Computed values

- Si (space group P4_12_12, tetragonal): r2SCAN volume 20.6 Å³ per atom; vs expt.: Si (Fd-3m): volume = 20.02 Å³/atom (300 K, diffraction)
- Cs2TlGaH4 (space group Amm2, orthorhombic): r2SCAN volume 24.8 Å³ per atom